Simulation summary

KNiZr2F11 in P-1 / PBE+U / maximum local spin moment: 1.860 μ_B
vanadium tribromide (VBr3) in R-3 / LDA / maximum local spin moment: 2.164 μ_B
LiMnO2 in Fddd, -2.25% biaxial strain in the (001) plane, other dimensions held / RPBE / maximum local spin moment: 3.337 μ_B [expt.: unstrained LiMnO2 (Pmmn): ordered moment 3.69 μB (for Mn, 11 K, neutron powder diffraction)]
6H-perovskite LiBa3Ru2O9 / HSE06 (remark: not the ground state) / maximum local spin moment: 1.292 μ_B